{"formula": "trigonal ScB5N6", "sg": "P3m1", "case": "in the AlB5N6 lattice", "xc": "LDA", "remark": "doubtful", "density of states N(E) averaged over approximately EF ± 0.4 eV [states/eV per atom]": 0.103}
{"formula": "orthorhombic Al2GaP3", "sg": "Cmc21", "case": "ordering with Cmc21 symmetry, 44% of pairs unlike", "xc": "PBE", "crystal density [g/cm3]": 2.873, "mean nearest-neighbour (NN) spacing [Å]": 2.379, "unit-cell parameter a [Å]": 3.888, "unit-cell edge length b [Å]": 20.17, "lattice constant c [Å]": 6.386}
{"formula": "tetragonal Cu2CeGe2", "sg": "I4/mmm", "xc": "PBEsol", "formation energy [eV/atom]": -0.52}
{"formula": "tetragonal SnZrO4", "sg": "I-4m2", "xc": "PBEsol", "crystal density [g/cm3]": 5.372, "mean nearest-neighbour (NN) spacing [Å]": 2.058, "unit-cell parameter a [Å]": 3.962}
{"formula": "trigonal Ga3B3N5As", "sg": "P3m1", "xc": "PBEsol", "remark": "doubtful", "density of states N(E) averaged over approximately EF ± 0.4 eV [states/eV per atom]": 0.109}
{"formula": "orthorhombic Sn2Ni2TiHf", "sg": "Pmn21", "case": "+1.5% (100) biaxial strain", "xc": "PET-MAD-S 1.6 (machine-learned potential)", "lowest optical-branch frequency at the BZ center (negative for an imaginary mode) [cm⁻¹]": 74.36}
{"formula": "monoclinic CoAgAsO4", "sg": "P21/c", "xc": "PBE+U", "mean atomic volume [Å3/atom]": 15.8}
{"formula": "hexagonal silicon", "sg": "P63/mmc", "xc": "LAK", "density of states N(E) averaged over approximately EF ± 0.2 eV [states/eV per atom]": 0.342}
{"formula": "rhombohedral Al2ScLaO6", "sg": "R32", "xc": "PBE", "formation energy [eV/atom]": -3.16}
{"formula": "Ta3WSe8", "sg": "Cmmm", "xc": "r²SCAN", "mean atomic volume [Å3/atom]": 22.9}
{"formula": "Ta2PdS6", "sg": "C2/m", "case": "+3% uniaxial strain along [010]", "xc": "PBE+D3(BJ)", "mean atomic volume [Å3/atom]": 19.0, "measured": "unstrained Ta2PdS6 (C2/m): volume = 19.25 Å³/atom (diffraction)"}
{"formula": "trigonal Ge2SbAsTe5", "sg": "P3m1", "xc": "LAK", "remark": "doubtful: it includes the strain energy of another functional's geometry", "formation energy [eV/atom]": 0.09}
{"formula": "tetragonal TaTlCa2O6", "sg": "P4/mmm", "xc": "r2SCAN+D3(BJ)", "remark": "doubtful: the gap is so narrow that the bands may be inverted", "hole effective mass (harmonic mean over directions) [m_e]": 0.486}
{"formula": "La7Co3", "sg": "P63mc", "xc": "MACE-MPA-0 (machine-learned potential)", "Hill shear modulus [GPa]": 14.83, "Young's modulus (Voigt–Reuss–Hill average) [GPa]": 39.84, "elastic tensor component C11 [GPa]": 63.69, "elastic tensor component C12 [GPa]": 33.85, "elastic tensor component C13 [GPa]": 31.37, "elastic tensor component C33 [GPa]": 61.23}
{"formula": "rhombohedral GaScN2", "sg": "R-3m", "case": "-1.5% [0001] uniaxial strain", "xc": "PBE", "unit-cell parameter a [Å]": 3.150, "lattice constant c [Å]": 14.73, "crystal density [g/cm3]": 5.616, "mean nearest-neighbour (NN) spacing [Å]": 2.182, "shortest N–neighbor distance in the first coordination shell [Å]": 2.171, "maximum distance from N to its first-shell neighbors [Å]": 2.218}
{"formula": "tetragonal Ru2LaKO6", "sg": "P4/mmm", "xc": "MS2", "magnetic moment [μ_B/atom]": 0.33}
{"formula": "NbTi2VO8", "sg": "Cmm2", "xc": "PET-OMat-S (machine-learned potential)", "remark": "without LO-TO splitting", "highest phonon wavenumber at q = 0 (without LO–TO splitting) [cm⁻¹]": 783}
{"formula": "cubic Cu2Ni", "sg": "Fm-3m", "xc": "optB86b-vdW", "mean atomic volume [Å3/atom]": 13.4}
{"formula": "RuW2NbO8", "sg": "Cmmm", "xc": "LAK", "remark": "doubtful", "density of states N(E) averaged over approximately EF ± 0.4 eV [states/eV per atom]": 0.308}
{"formula": "hexagonal ReTiSi", "sg": "P-62m", "case": "+2% [0001] uniaxial strain", "xc": "PBE", "unit-cell parameter a [Å]": 6.778, "lattice constant c [Å]": 3.308, "crystal density [g/cm3]": 9.922, "mean nearest-neighbour (NN) spacing [Å]": 2.522, "shortest Ti–neighbor distance in the first coordination shell [Å]": 2.643, "maximum distance from Ti to its first-shell neighbors [Å]": 2.921, "measured": "unstrained ReTiSi (P-62m): a = 6.787, c = 3.223 Å"}
{"formula": "tetragonal Cu2SrS2", "sg": "I4/mmm", "xc": "PET-OMat-S (machine-learned potential)", "formation energy [eV/atom]": -0.91}
{"formula": "3C-silicon carbide", "xc": "GW (G0W0 from LDA)", "calculated minimum direct band gap [eV]": 5.713, "measured": "smallest direct gap = 6.0 eV (cubic, 300 K)"}
{"formula": "1:2 ordered perovskite barium magnesium niobate", "case": "under 10 GPa", "xc": "r²SCAN", "unit-cell parameter a [Å]": 5.666, "lattice constant c [Å]": 6.956, "crystal density [g/cm3]": 6.579, "mean nearest-neighbour (NN) spacing [Å]": 2.133, "shortest O–neighbor distance in the first coordination shell [Å]": 1.909, "maximum distance from O to its first-shell neighbors [Å]": 2.058, "measured": "Ba3MgNb2O9 (1:2 ordered hexagonal perovskite, P-3m1) at ambient pressure: a = 5.775, c = 7.088 Å; Ba3MgNb2O9 (hexagonal perovskite, P-3m1) at ambient pressure: density = 6.211 g/cm³ (ceramic, X-ray density)"}
{"formula": "β-LiAl", "sg": "Fd-3m", "case": "-1% biaxial strain in the (111) plane", "xc": "r²SCAN", "remark": "without LO-TO splitting", "highest phonon wavenumber at q = 0 (without LO–TO splitting) [cm⁻¹]": 377}